PBE+D3(BJ) gives TaPt3SSe7 (space group P3m1) an a-axis lattice constant of 3.676 Å and a c-axis lattice parameter of 20.89 Å. PBEsol predicts that a film, in (010) orientation, of CdHg<sub>2</sub>Te<sub>3</sub> (~14 Å thick ({110} of the parent cubic lattice), outermost Te replaced by S) has a VBM depth below vacuum of 5.28 eV. PET-OMat-S (machine-learned potential) predicts that substitutional nickel on the cobalt site in Al<sub>3</sub>Co<sub>3</sub>NbTi (space group #166) (1 out of 12) has an energy of substitution of -0.26 eV. When bulk Si (diamond cubic, Fd-3m) is measured, the band gap is 1.12 eV (300 K, absorptance spectroscopy with Tauc analysis). SCAN gives the (111) elemental silicon surface (18.8 Å thick hydrogen-passivated film) a calculated band-gap energy of 1.08 eV. RPBE gives Ti2TaNbO8 (space group Immm) (remark: doubtful) a formation energy per atom of -2.72 eV per atom. HSE06@PBE predicts that a 2D sheet of HfS<sub>4</sub>Zr (space group #12) (1 monolayer) has a calculated minimum direct band gap of 2.210 eV. PET-OMat-S (machine-learned potential) predicts that the (10-10) delta′-niobium(III) nitride surface (10.2 Å thick) has a surface energy per unit area of 1.76 J m-2. PBE gives Hf<sub>3</sub>Sb (space group #194) a wavenumber of the lowest-lying optical phonon at the Brillouin zone centre (negative if imaginary) of 18.59 cm-1. PBE gives substitutional zirconium on the titanium site (site 3 of 3) in GeHfSi<sub>3</sub>Ti<sub>3</sub> (space group #6) (1 out of 12) a density of states within about 0.4 eV of the Fermi energy of 0.402 states/eV per atom. PBEsol predicts that ε-FeSi-type nickel monosilicide has a density of states within about 0.2 eV of the Fermi energy of 0.336 states/eV per atom. PBE predicts that MgMnO<sub>8</sub>Rh<sub>4</sub> (space group #216) has a ρ of 6.360 g/cm³, a mean nearest-neighbor separation of 2.046 Å, an a-axis lattice constant of 8.646 Å, an average distance from Mg to its 4 nearest neighbors of 2.033 Å and an average distance from Mn to its 4 nearest neighbors of 2.043 Å. PBEsol gives a (110) film of ScAg (about 7 Å thick, with Zn for the outermost Sc) a density of states within about 0.2 eV of the Fermi energy of 0.638 states/eV per atom. Experiment gives SrTiO3 (I4/mcm) a volume of 11.84 Å³/atom (diffraction). LDA gives tetragonal SrTiO3 (space group I4/mcm) a cell volume per atom of 11.5 A^3/atom. PET-OMat-S (machine-learned potential) gives AlInTe<sub>3</sub> (space group #8) (remark: doubtful: it includes the strain energy of another functional's geometry) a formation energy per atom of -0.29 eV per atom. r2SCAN gives a neutral cadmium vacancy in CdHgS<sub>2</sub> (space group #160) (28 atoms per supercell, pure elements as reference) a formation energy of 4.19 eV. PET-OMat-S (machine-learned potential) gives MnSi<sub>2</sub>V (space group #4) a G<sub>Hill</sub> of 101.0 GPa and a VRH Young's modulus of 252.1 GPa. PET-MAD-S 1.6+D3(BJ) (machine-learned potential) predicts that orthorhombic magnesium silicon nitride has a cell volume per atom of 10.5 A^3/atom. PBEsol gives GePt<sub>4</sub>Si<sub>3</sub> (space group #6) a formation energy per atom of -0.68 eV per atom. PBE gives the (11-20) BeCd<sub>2</sub>Mg<sub>2</sub>Te<sub>5</sub> surface (space group #160) (6.8 Å thick) a surface energy per unit area of 0.23 J m-2. PBEsol predicts that NiPdSi<sub>2</sub> (space group #4) has a density of states within about 0.2 eV of the Fermi energy of 0.297 states/eV per atom. SevenNet-l3i5 (machine-learned potential) predicts that Nb<sub>3</sub>P<sub>4</sub>Ta (space group #8) has a formation energy per atom of -0.99 eV per atom. PBE+D3(BJ) predicts that the (110) surface of AgCuO4 (space group Imma) (8.1 Å film) has a WF of 7.00 eV. PBEsol predicts that As<sub>4</sub>FeNi (space group #166) has an a-axis lattice constant of 4.089 Å and a c-axis lattice parameter of 19.39 Å. When bulk GaSb (zinc blende, F-43m) is measured, the band gap is 0.72 eV (300 K, optical absorption). PBE gives the (110) surface of zinc-blende GaSb (space group F-43m) (4.4 Å film) a calculated band-gap energy of 0.92 eV. MACE-MPA-0+D3(BJ) (machine-learned potential) gives CdMgO<sub>3</sub>Zn (space group #156) a second-order elastic constant C<sub>44</sub> of 20.95 GPa, a Poisson's ratio (Hill) of 0.379, a longitudinal acoustic velocity (polycrystalline average) of 5.395 km s⁻¹, an aggregate shear-wave velocity V<sub>S</sub> of 2.386 km s⁻¹ and an elastic-constant Debye temperature T<sub>D</sub> of 337.2 K. WC predicts that a neutral nickel vacancy in CoNiSi<sub>4</sub> (space group #166) (24 atoms per supercell, pure elements as reference) (remark: doubtful: it includes the strain energy of another functional's geometry) has a formation energy of 2.73 eV. PBE predicts that the (010) surface of ScInN2 (space group C2/m) (6.5 Å film) has an electron affinity χ of 3.98 eV. PBE gives the (110) tetragonal tungsten silicide surface (4.6 Å thick) a density of states within about 0.2 eV of the Fermi energy of 0.783 states/eV per atom. Measurements on Fe0.25Co0.25Ni0.25Pt0.25 (alloy, Fm-3m) find a saturation moment per atom of 1.456 μB (50 K, isothermal magnetization curve). PBE gives CoFeNiPt (space group #8) a net magnetization of 1.33 Bohr magnetons per atom. LDA predicts that Al<sub>5</sub>As<sub>4</sub>P (space group #8) has a calculated largest energy gap near the Fermi level of 1.331 eV and a calculated E<sub>LUMO</sub> − E<sub>HOMO</sub> of 1.331 eV. PBE predicts that the (110) surface of In (space group Im-3m) (10.5 Å film) (remark: doubtful) has a density of states within about 0.2 eV of the Fermi energy of 0.515 states/eV per atom. PBE+D3(BJ) predicts that a 2D sheet of AlI<sub>2</sub>Pd<sub>4</sub>Ru (space group #139) (2L) has a density of states within about 0.2 eV of the Fermi energy of 0.857 states/eV per atom.